{"formula": "NiAs-type nickel bismuthide", "xc": "r2SCAN", "net spin moment [μ_B/atom]": 0.00}
{"formula": "Bi2MnFeO6", "sg": "Cm, No. 8", "xc": "r2SCAN+U+rVV10", "mean atomic volume [Å^3/atom]": 13.1}
{"formula": "KIrF7", "sg": "R3, No. 146", "xc": "r2SCAN", "ΔHf [eV per atom]": -1.89}
{"formula": "NaPb3", "sg": "Pm-3m", "xc": "PBE", "net spin moment [μ_B/atom]": 0.00}
{"formula": "Ta6Fe7 mu phase", "xc": "PBE", "ΔHf [eV per atom]": -0.22}
{"formula": "cubic sodium antimonide", "sg": "Fm-3m, No. 225", "xc": "AFQMC on the volume (with the RPA's size correction and r2SCAN+rVV10's curve)", "AFQMC bulk modulus [GPa]": 26, "AFQMC atomic volume [Å^3/atom]": 25.74, "observed": "Na3Sb (P63/mmc): volume 29.48 Å³/atom (diffraction)"}
{"formula": "RbNa2NbO4", "sg": "I-42m, No. 121", "xc": "DD-r2SCANH with spin-orbit coupling", "DD-r2SCANH minimum direct gap minus fundamental gap [eV]": 0.12}
{"formula": "NaTlTe2", "sg": "I-42d, No. 122", "xc": "PBE", "net spin moment [μ_B/atom]": 0.00}
{"formula": "Li4SmCd5", "sg": "P4/m", "xc": "a learned potential, on a structure that the potential relaxed and DFT didn't", "MLIP-relaxed volume (no DFT relaxation) [Å^3/atom]": 19.92, "ΔEf with both energy and relaxation from an ML potential instead of DFT [eV per atom]": -0.204, "ΔE_MLIP vs. competing phases (MLIP-relaxed, not DFT-relaxed) [meV per atom]": 49}
{"formula": "Te2O2F4", "sg": "P21/c", "xc": "HSE06", "theoretical smallest direct gap [eV]": 5.25}
{"formula": "BaLaSb3", "sg": "Fmmm", "xc": "PBE", "ΔHf [eV per atom]": -0.88}
{"formula": "LiV2O5", "sg": "Cmc21, No. 36", "xc": "r2SCAN+U", "mean atomic volume [Å^3/atom]": 12.5, "observed": "LiV2O5 (Cmcm): volume 12.53 Å³/atom (diffraction)"}
{"formula": "ordered MnSe0.5S0.5", "sg": "P-6m2, No. 187", "xc": "r2SCAN", "mean atomic volume [Å^3/atom]": 18.4}
{"formula": "V2O3(OH)", "sg": "Pm, No. 6", "xc": "r2SCAN+U", "theoretical Eg [eV]": 0.46}
{"formula": "T2-Nb5SiB2", "xc": "PBE", "theoretical Eg [eV]": 0.00, "observed": "band gap 0 eV (Mo5SiB2 type (T2 phase), a metal, no gap)"}
{"formula": "FeThI5Cl", "sg": "P1, No. 1", "xc": "r2SCAN+U", "net spin moment [μ_B/atom]": 0.00}